DFT results

Compound; Method; Unit-cell edge length a [Å]; lab value
B2 LuPd; GGA-PBE; 3.450; a = 3.415 Å (diffraction)